{"formula": "HgGa5", "sg": "P-6m2", "xc": "DFT (r2SCAN)", "volume [Å³ per atom]": 19.6}
{"formula": "PbGe", "sg": "P6₃mc", "case": "ε_biax = +0.75% in the (112̄0) plane", "xc": "DFT-PBEsol", "volume [Å³ per atom]": 31.7}
{"formula": "δ′-Ti₂N", "case": "ε_biax = -0.5% in the (100) plane", "xc": "DFT-PBE", "volume [Å³ per atom]": 12.7, "experiment": "unstrained Ti2N (I41/amd): volume 12.58 Å³/atom (diffraction)"}
{"formula": "LiFeP", "sg": "P4/nmm", "case": "+3% [001] uniaxial strain", "xc": "DFT-PBEsol", "volume [Å³ per atom]": 13.2}
{"formula": "ZrGe2SiO8", "sg": "Cmmm", "case": "-1.6% biaxial strain in the (001) plane", "xc": "DFT-PBEsol", "volume [Å³ per atom]": 9.6}
{"formula": "Hf₅C₂N₃", "sg": "R3̄m", "case": "ε_biax = -4.5% in the (0001) plane", "xc": "DFT-PBE", "volume [Å³ per atom]": 11.3}
{"formula": "Co2AlCu", "sg": "P-6m2", "xc": "EAM (force field)", "volume [Å³ per atom]": 12.3}
{"formula": "SrSc₂TiO₆", "sg": "P4/mmm", "xc": "DFT-PBEsol", "volume [Å³ per atom]": 12.4}